When a (101) slab of NiCuIn4 (P4/mmm) (slab thickness = 14.3 Å) is calculated with PET-OMat-S (machine-learned potential), the surface energy γ is 0.67 J m-2. We ran r2SCAN on a neutral tungsten-on-niobium antisite in NbWGeSi3 (P4mm) (relative to the pure elements, supercell of 24 atoms) and found that its E_form is 0.68 eV. We ran r2SCAN+rVV10 on Zr2PbO2 (I4/mmm) and found that its formation energy from the elements is -2.34 eV per atom. We ran r2SCAN on Pb3CdSnS5 (R3m) and found that its lattice parameter a is 4.127 Å, its c is 50.61 Å, its ρ_calc is 6.761 g/cm³, its avg. NN distance r_NN is 2.893 Å and its minimum interatomic distance is 2.785 Å. When a neutral vacant oxygen site in KHO (P21/c) (relative to the pure elements, supercell of 24 atoms) is calculated with r2SCAN+D3(BJ), the E_form is 4.01 eV. We ran r2SCAN on Pd8Zn2Sb (C2/m) and found that its near-Fermi-level density of states (DOS, window half-width ≈ 0.4 eV) is 0.421 states/eV per atom. When VMoIr10 (Imm2) is calculated with r2SCAN, the formation energy from the elements is -0.25 eV per atom. When a neutral magnesium self-interstitial in MgInBi (F-43m) (relative to the pure elements, supercell of 24 atoms) is calculated with PBEsol (remark: doubtful), the E_form is 0.11 eV. We ran PBEsol on selenium incorporated on the tellurium sublattice in Pd2AgTe4 (I41/amd) (1 out of 16) and found that its near-Fermi-level density of states (DOS, window half-width ≈ 0.4 eV) is 0.554 states/eV per atom. When iodine incorporated on the sulfur sublattice in stannite Ag2ZnSnS4 (1 out of 16) is calculated with r2SCAN, the lattice parameter a is 5.544 Å, the c is 12.28 Å, the average bond length at the dopant site (4 nearest neighbors) is 2.907 Å and the ΔV/V (per-atom volumes) is 2.856 %. We ran HSE06 on a neutral vacant oxygen site (next to 2 Si) in GeSiN2O (Pmm2) (simulation box of 40 atoms) and found that its calculated largest spacing between adjacent energy levels near the Fermi level is 4.843 eV and its calculated occupied-unoccupied gap is 4.843 eV. We ran r2SCAN+rVV10 on Ge substituting for Ga in Na3GaF6 (R-3) (1 in 4) and found that its substitution energy is 3.29 eV. We ran PET-OMat-S (machine-learned potential) on Cd2Zn3S2Te3 (R3m) and found that its min. optical phonon freq. at Γ (imag. as negative) is 21.80 1/cm. We ran HSE06 on the (10-10) surface of La6In2Al (P-62m) (7.3 Å film) and found that its near-Fermi-level density of states (DOS, window half-width ≈ 0.2 eV) is 1.151 states/eV per atom. When Ti2GaGe3 (Amm2) is calculated with HSE06 (remark: doubtful: it includes the strain energy of another functional's geometry), the formation energy from the elements is -0.48 eV per atom. When calcium incorporated on the scandium sublattice in ScInGe2O7 (C2) (1 out of 4) is calculated with SevenNet-l3i5 (machine-learned potential), the substitution energy is 2.66 eV. We ran PBEsol on a (101) slab of CaY5Ru4 (P4/mmm) (slab thickness = 10.0 Å) and found that its E_vac − E_F is 3.35 eV. When a freestanding sheet of MnC2O6 (R-3) (2-layer stack) is calculated with MS-B86bl, the ionization potential (IP) is 7.72 eV. When titanium incorporated on the vanadium sublattice in L12 VRh3 (1 out of 8) is calculated with N12 (remark: doubtful: it includes the strain energy of another functional's geometry), the substitution energy is -1.10 eV. When the (001) surface of SrCa3Rh (P-1) (21.1 Å film) is calculated with r2SCAN, the surface energy γ is 0.48 J m-2. We ran LDA on phosphorus incorporated on the selenium sublattice in Zn7S4Se3 (R3) (1 out of 6) and found that its calculated largest spacing between adjacent energy levels near the Fermi level is 1.634 eV and its calculated occupied-unoccupied gap is 0.000 eV. We ran HSE06 on titanium incorporated on the barium sublattice in BaZrO3 (I4/mcm) (1 out of 6) and found that its substitution energy is 2.78 eV. When a (110) slab of YZrN2 (P4/mmm) (slab thickness = 9.4 Å) is calculated with PET-OMat-S (machine-learned potential), the surface energy γ is 0.97 J m-2. We ran HSEsol on enargite-type Cu3PSe4 and found that its calculated largest spacing between adjacent energy levels near the Fermi level is 1.013 eV and its calculated occupied-unoccupied gap is 1.013 eV. In experiments on it, the optical gap is 1.4 eV (at room temperature, by diffuse reflectance, on a powder).